First-principles data

rVV10 gives Br₃Fe (R-3, #148) an atomic volume of 27.1 A^3/atom.
r2SCAN+D3(BJ) predicts that C14H14Cl2CdN2O (P-1) has an atomic volume of 10.9 A^3/atom. Experimentally, it has a volume of 11.64 Å³/atom (293 K, diffraction).
HSE06+D3(BJ) gives C₁₈H₁₆S₂ (P2₁/c, #14) an atomic volume of 9.9 A^3/atom. Experimentally, it has a volume of 10.58 Å³/atom (300 K, diffraction).
MACE-MPA-0 (machine-learned potential) predicts that Pt2Cu3Al5 (P4/mmm) (+1.2% uniaxial strain along [110]) has an atomic volume of 13.9 A^3/atom.
EAM (force field) predicts that Co₃NiPd₂Pt₂ (I-4m2, #119) ((100) in-plane biaxial strain of -1.5%) has an atomic volume of 12.8 A^3/atom.
r2SCAN+D3(BJ) predicts that WSeTe (P63mc) has an atomic volume of 22.8 A^3/atom.
DFT-r2SCAN predicts that Al₃Co₄Ge (P4/mmm, #123) (under 10 GPa) has an atomic volume of 10.9 A^3/atom.
MACE-MPA-0 (machine-learned potential) gives Co₃Mo (R-3m, #166) an atomic volume of 11.6 A^3/atom. Experimentally, Co3Mo (P63/mmc) has a volume of 11.69 Å³/atom (diffraction).
LAK predicts that CsI₃Pb (Cmcm, #63) has an atomic volume of 48.2 A^3/atom. Measurements on CsI3Pb (Pnma) find a volume of 44.39 Å³/atom (293 K, diffraction).
optPBE-vdW predicts that Ir₂U (Fd-3m, #227) (remark: doubtful) has an atomic volume of 18.0 A^3/atom. In the lab, it shows a volume of 17.64 Å³/atom (diffraction).
SevenNet-0 (machine-learned potential) gives AgCo₄Ru₅ (P4/mmm, #123) (+1% [100] uniaxial strain) an atomic volume of 13.0 A^3/atom.
DFT-PBEsol predicts that MnOsCo6Ga4 (I4/mmm) has an atomic volume of 11.4 A^3/atom.
rVV10 predicts that C6H12N2S4 (P-1) (at 1 GPa) has an atomic volume of 10.1 A^3/atom.
DFT-PBEsol gives C₄In₄Si (P6₃mc, #186) an atomic volume of 15.4 A^3/atom.
PET-MAD-S 1.6 (machine-learned potential) gives Sr6SnSiNF (F-43m) an atomic volume of 27.6 A^3/atom.
optB88-vdW gives Se₅SnTeZn₅ (P3m1, #156) an atomic volume of 25.6 A^3/atom.
TM gives Al₃Rh₂ (P-3m1, #164) an atomic volume of 15.2 A^3/atom.
MS1 gives Mn₆N₂SnZn (P4/mmm, #123) (remark: doubtful) an atomic volume of 12.5 A^3/atom.
DFT-r2SCAN predicts that ordered CuIn₀.₂₅Ga₀.₂₅Al₀.₅S₂ (Amm2, #38) (-2% [100] uniaxial strain) has an atomic volume of 18.9 A^3/atom.
DFT-HSE06 gives Li₂Se₃Si (Cmc2₁, #36) an atomic volume of 23.0 A^3/atom.
DFT-HSE06 gives AgIn₂NiPd₂ (P3m1, #156) ((11-20) in-plane biaxial strain of -1%) an atomic volume of 16.1 A^3/atom.
DFT-HSE06 predicts that Cd₂S₃Se₃Zn₄ (P3m1, #156) has an atomic volume of 23.2 A^3/atom.
rev-vdW-DF2 predicts that N₂O (Pnma, #62) (under 2 GPa) has an atomic volume of 13.0 A^3/atom.
DFT-PBEsol predicts that AgAs₂Na₅S₈ (Pm, #6) (+1.5% [010] uniaxial strain) has an atomic volume of 25.5 A^3/atom.
SOGGA11 predicts that fluorite O₂Zr has an atomic volume of 10.9 A^3/atom. Experimentally, it has a volume of 10.99 Å³/atom (diffraction).
DFT-r2SCAN predicts that Al₂As₃Ga (P3m1, #156) ((0001) in-plane biaxial strain of +3.6%) has an atomic volume of 24.1 A^3/atom.
DFT-r2SCAN predicts that AgCu (P4/mmm, #123) (-1% [100] uniaxial strain) has an atomic volume of 14.4 A^3/atom.
DFT-HSE06 gives AsPSnZn (I2₁2₁2₁, #24) an atomic volume of 24.0 A^3/atom.
DFT-PBEsol predicts that ordered Hf₀.₅Ti₀.₅Ir₂Zn (I-4m2, #119) ((001) in-plane biaxial strain of +0.8%) has an atomic volume of 14.6 A^3/atom.
DFT-PBEsol gives NbNi₂TiZn₂ (P-3m1, #164) ((0001) in-plane biaxial strain of -1.5%) an atomic volume of 12.9 A^3/atom.
MACE-MPA-0 (machine-learned potential) gives Al₂O₆PtSr (R-3, #148) an atomic volume of 13.3 A^3/atom.
DFT-HSE06 predicts that STi (P-6m2, #187) (under 8 GPa) has an atomic volume of 13.8 A^3/atom. In experiments on STi (R-3m) at ambient pressure, the volume is 14.86 Å³/atom (diffraction).